First-principles data

When PbCdSSe [Pmm2, No. 25] is calculated with DFT-PBE, the formation energy per atom is -0.47 eV atom⁻¹. We ran PBE+D3(BJ) on SnPtS2Se2 [Pm, No. 6] and found that its formation energy per atom is -0.41 eV atom⁻¹. We ran DFT (LDA) on TaNbCr2Al2C2 [P3m1, No. 156] and found that its formation energy per atom is -0.35 eV atom⁻¹. We ran DFT (LDA) on ScSnSe2I [I-4m2] and found that its formation energy per atom is -0.99 eV atom⁻¹. When LiSbTe2 [R-3m, No. 166] is calculated with MACE-MPA-0 (machine-learned potential), the formation energy per atom is -0.46 eV atom⁻¹. When CdZnS2 [P-4m2, No. 115] is calculated with DFT-PBE, the formation energy per atom is -0.70 eV atom⁻¹. We ran SevenNet-0 (machine-learned potential) on Co4GeSi3 [R3, No. 146] and found that its formation energy per atom is -0.52 eV atom⁻¹. When Si3C2Ge [P63mc, No. 186] is calculated with DFT (LDA) (remark: doubtful: it includes the strain energy of another functional's geometry), the formation energy per atom is 0.14 eV atom⁻¹. When Sb4S3Te3 [Immm] is calculated with DFT-PBE, the formation energy per atom is 0.11 eV atom⁻¹. We ran DFT-PBE on Cs6Cr2O5 [Cm, No. 8] and found that its formation energy per atom is -1.26 eV atom⁻¹. We ran SevenNet-0 (machine-learned potential) on SiC [Cm] and found that its formation energy per atom is 0.22 eV atom⁻¹. Measurements on SiC (phase not stated) find a formation enthalpy of -62.76 kJ/mol (298 K). We ran DFT-PBEsol on MgZn4S5 [R3m] and found that its formation energy per atom is -0.92 eV atom⁻¹. When anti-CdCl2-type Cs2O [R-3m, No. 166] is calculated with DFT-PBEsol, the formation energy per atom is -1.08 eV atom⁻¹. In the lab, Cs2O (R-3m) shows a formation enthalpy of -345.9 kJ/mol (298 K, thermochemical tables). When In2Ga2SSe3 [P3m1, No. 156] is calculated with PBEsol+D3, the formation energy per atom is -0.56 eV atom⁻¹. We ran MACE-MPA-0 (machine-learned potential) on Pb2ZrHfO6 [P4/mmm, No. 123] and found that its formation energy per atom is -2.62 eV atom⁻¹. We ran PET-OMat-S+D3(BJ) (machine-learned potential) on InGa3Se3S [P3m1, No. 156] and found that its formation energy per atom is -0.55 eV atom⁻¹. When In3AlSb4 [R3m, No. 160] is calculated with MACE-MPA-0 (machine-learned potential), the formation energy per atom is -0.12 eV atom⁻¹. We ran DFT-PBEsol on HfSn3O8 [R-3m] and found that its formation energy per atom is -2.00 eV atom⁻¹. When SbGa3O6 [R3, No. 146] is calculated with SevenNet-l3i5+D3(BJ) (machine-learned potential), the formation energy per atom is -1.65 eV atom⁻¹. We ran DFT (LDA) on Ag4WO4 [I4/mmm, No. 139] and found that its formation energy per atom is -0.85 eV atom⁻¹. When tetragonal BaTiO3 is calculated with DFT (LDA), the formation energy per atom is -3.48 eV atom⁻¹. Experimentally, it has a formation enthalpy of -1660 kJ/mol, or -3.441 eV/atom (298 K, Barin's thermochemical tables). We ran PET-OMat-S (machine-learned potential) on Ni2Au2CdGe [P-6m2, No. 187] and found that its formation energy per atom is 0.02 eV atom⁻¹. When CoIrPt2CuAl5 [Pm, No. 6] is calculated with DFT-PBEsol, the formation energy per atom is -0.74 eV atom⁻¹. When CuH2OCl [Cmcm, No. 63] is calculated with DFT-PBE (remark: doubtful: it includes the strain energy of another functional's geometry), the formation energy per atom is -0.65 eV atom⁻¹.